First-principles data

| Crystal | Space group | Method | Bulk modulus [GPa] | lab value |
|---|---|---|---|---|
| monoclinic Zr2CN4 | P21/c | DFT (r2SCAN) | 118 | - |
| orthorhombic Ga2Cu2Ca2Ba2O6SeS | Pmma | DFT (r2SCAN) | 100 | - |
| triclinic AlCsAs2Se5 | P1 | DFT (r2SCAN) | 14 | - |
| hexagonal TlPt3MgSb | P63/mmc | r2SCAN+rVV10 | 131 | - |
| tetragonal Zn3Tl2Se4 | P-4m2 | r2SCAN+rVV10 | 40 | - |
| orthorhombic ReRbO4 | Pbcn | DFT (r2SCAN) | 17 | ReRbO4 (I41/a): bulk modulus 19.5 GPa (synchrotron powder XRD in a diamond-anvil cell) |
| Ca4Ag7Co15Mn6O42 | P3 | r2SCAN+U+rVV10 | 102 | - |
| Na3LiDy4Cu24O32 | Im-3 | r2SCAN+U | 164 | - |